Computed values

Calculations on tetragonal RbIn$_{4}$I$_{5}$ (space group No. 87) (+1.5% biaxial strain in the (001) plane) with PBE0+SOC yield a calculated band-gap energy of 3.1 eV.
With PBEsol, we obtain for trigonal K$_{3}$HCl$_{2}$ (space group No. 164) (-0.75% uniaxial strain along [11-20]) a calculated band-gap energy of 3.5 eV.
With PBEsol, we obtain for YAl2GaN4 (space group Pmm2) a calculated band-gap energy of 1.8 eV.
Calculations on monoclinic Rb$_{4}$HClBr$_{2}$ (space group No. 10) (on the lattice of K4HClBr2) with r²SCAN yield a calculated band-gap energy of 4.5 eV.
Calculations on cubic LiNbCu$_{4}$ (space group No. 216) with vdW-DF-cx yield a calculated band-gap energy of 0.0 eV.
Calculations on rhombohedral In$_{3}$As$_{2}$ (space group No. 166) with LDA+SOC yield a calculated band-gap energy of 0.0 eV.
With PBEsol, we obtain for tetragonal RuNi$_{4}$Al$_{5}$ (space group No. 123) a calculated band-gap energy of 0.0 eV.
Calculations on V3PdN (space group Pm-3m) with HSE06 yield a calculated band-gap energy of 0.0 eV.
Calculations on MgZr3N (space group Pmmm) (at 12 GPa) with r²SCAN yield a calculated band-gap energy of 0.0 eV.
With WC, we obtain for cubic Mg$_{2}$Si (+4.5% shear strain between [001] and [110]) a calculated band-gap energy of 0.0 eV. Experimentally, unstrained Mg2Si (antifluorite, Fm-3m) has a band gap of 0.77 eV (0 K, indirect).
With PBEsol+SOC, we obtain for tetragonal Ti$_{4}$WZn$_{3}$ (space group No. 123) a calculated band-gap energy of 0.0 eV.
Calculations on cubic RbKNaAs (space group No. 216) (on the lattice of RbKNaSb) with PBE0 yield a calculated band-gap energy of 1.2 eV.
With HSE06, we obtain for rhombohedral Ba$_{2}$AuO$_{2}$F (space group No. 166) (on the lattice of Ba2AgO2F) a calculated band-gap energy of 3.8 eV.
With LDA, we obtain for orthorhombic AgGeNO (space group No. 59) a calculated band-gap energy of 0.0 eV.
With HISS+SOC, we obtain for monoclinic Zr$_{2}$WTiSi$_{4}$ (space group No. 6) a calculated band-gap energy of 0.0 eV.
With HSE06, we obtain for Nb4B2SnTe (space group P-6m2) (-2.4% uniaxial strain along [11-20]) a calculated band-gap energy of 0.0 eV.
Calculations on rhombohedral In$_{5}$As$_{2}$Sb$_{3}$ (space group No. 160) with PBEsol yield a calculated band-gap energy of 0.0 eV. In experiments on InAs0.4Sb0.6 (alloy, F-43m), the optical gap is 0.1 eV (298 K, approximate composition of gap minimum; may be raised by Moss-Burstein shift, optical absorption).
With PBEsol, we obtain for SrIrFeGe2 (space group I-4m2) a calculated band-gap energy of 0.0 eV.
With GW (G0W0@r2SCAN), we obtain for monoclinic SnCl$_{2}$ (space group No. 12) a calculated band-gap energy of 3.3 eV. Measurements on SnCl2 (Pnma) find a band gap of 3.9 eV (300 K, diffuse reflectance).
Calculations on cubic Ga$_{4}$PAs$_{3}$ (space group No. 215) with LDA yield a calculated band-gap energy of 0.6 eV. In experiments on Ga4PAs3 (alloy, F-43m), the band gap is 1.72 eV (film, photoluminescence).
With HSE06, we obtain for orthorhombic KLi$_{2}$Bi (space group No. 59) a calculated band-gap energy of 0.8 eV.
Calculations on Cd4S2SeTe (space group I-42m) with HSE06 yield a calculated band-gap energy of 1.6 eV.
Calculations on triclinic Cu$_{4}$Zn$_{2}$Sn$_{2}$Se$_{7}$S (space group No. 1) (at 1.5 GPa) with HSEsol yield a calculated band-gap energy of 0.7 eV.
Calculations on Cd4S3Te (space group Cm) (-1% uniaxial strain along [100]) with HSE06 yield a calculated band-gap energy of 1.3 eV.